yttrium scandium boride YScB₄ (No. 191); r²SCAN; ρab (phonon-limited, 300 K) 11.53 μΩ cm; phonon resistivity ρph parallel to c at room temperature 12.72 μΩ cm; λ 0.365; electron MFP at room temperature 10.95 nm
intermetallic CuSnBi (No. 216), under an applied pressure of 3 GPa; LDA; calculated band gap 0.00 eV
GeSi4C4Sn (I-4), +1.5% uniaxial strain along [001]; GGA-PBEsol; calculated band gap 0.91 eV
fluorite-type PtAl2 (Fm-3m), +1.2% uniaxial strain along [111]; TPSS; V/N 17.4 A^3/atom; vs measured: unstrained PtAl2 (Fm-3m): volume 17.20 Å³/atom (diffraction)